With DFT (PBEsol), we obtain for Ni3Zn2Al intermetallic (Cmmm) a V/N of 11.6 Å³ per atom.

With DFT (PBEsol), we obtain for CsRbMg3SiAs4 (P2) a V/N of 27.0 Å³ per atom.

With rev-vdW-DF2, we obtain for PdAuCuZn (Pmmm) a V/N of 14.4 Å³ per atom.

Calculations on Sc2ZnSnO6 (scandium zinc tin oxide) (R3) (+1% uniaxial strain parallel to [0001]) with DFT (PBEsol) yield a V/N of 11.6 Å³ per atom.

With rVV10, we obtain for MnS2 (manganese sulfide) (R-3m) (ε_biax = +3.6% in the (0001) plane) a V/N of 20.7 Å³ per atom. When unstrained MnS2 (Pa-3) is measured, the volume is 18.76 Å³/atom (diffraction).

Calculations on CaCu5Si (calcium copper silicide) (P4/mmm) with DFT (PBEsol) yield a V/N of 14.6 Å³ per atom.

With r2SCAN meta-GGA, we obtain for In3AlSb3As (Pmm2) a V/N of 31.8 Å³ per atom.

With MS1, we obtain for Cd2SeTe (I-42d) (at 1.5 gigapascals) a V/N of 31.0 Å³ per atom.

With HSE06 hybrid DFT, we obtain for SrHgSn intermetallic (P63mc) (+1% uniaxial strain parallel to [0001]) a V/N of 29.3 Å³ per atom.

With WC, we obtain for OsGa intermetallic (Pm-3m) a V/N of 13.8 Å³ per atom.

Calculations on Mo2RuNi (Pmm2) with r2SCAN+SOC yield a V/N of 13.8 Å³ per atom.

Calculations on Bi2Pd intermetallic (C2/m) with r2SCAN+D3(BJ)-ATM yield a V/N of 24.6 Å³ per atom. When Bi2Pd (I4/mmm) is measured, the volume is 24.46 Å³/atom (diffraction).

Calculations on Ba2AgP (barium silver phosphide) (R-3m) with PET-MAD-S 1.6 (machine-learned potential) yield a V/N of 38.3 Å³ per atom.

With DFT (PBEsol), we obtain for wurtzite BP (P63mc) a V/N of 11.5 Å³ per atom. In the lab, BP (F-43m) shows a volume of 11.77 Å³/atom (diffraction).

Calculations on Pt (P63/mmc) with r2SCAN meta-GGA yield a V/N of 15.4 Å³ per atom. Measurements on Pt (Fm-3m) find a volume of 15.09 Å³/atom (diffraction).

Calculations on Pt2CuGa intermetallic (P4/mmm) with HSE12s yield a V/N of 14.0 Å³ per atom.

With r2SCAN+rVV10, we obtain for HfVW2 intermetallic (Cmmm) a V/N of 16.1 Å³ per atom.

Calculations on ZrSSe (P3m1) (ε_biax = +2% in the (0001) plane) with vdW-DF yield a V/N of 27.4 Å³ per atom.

Calculations on alpha-KrF2 (I4/mmm) (at 2 gigapascals) with HSE06+D3 yield a V/N of 17.3 Å³ per atom.

With r2SCAN meta-GGA, we obtain for Al2Ga3N3O3 (Pmm2) a V/N of 11.9 Å³ per atom.

Calculations on MgCd3SeTe3 (P3m1) (+0.75% uniaxial strain along [11-20]) with HSE06 hybrid DFT yield a V/N of 33.4 Å³ per atom.

With optB86b-vdW, we obtain for CdSe (cadmium selenide) (Fm-3m) (ε_biax = +2% in the (001) plane) a V/N of 23.7 Å³ per atom. Experiment gives unstrained CdSe (P63mc) a volume of 28.05 Å³/atom (diffraction).

With r2SCAN meta-GGA, we obtain for Li2MgZnAs2 (lithium magnesium zinc arsenide) (P-4m2) a V/N of 18.4 Å³ per atom.

Calculations on Pd3Au intermetallic (I4/mmm) with MACE-MPA-0 (machine-learned potential) yield a V/N of 16.2 Å³ per atom.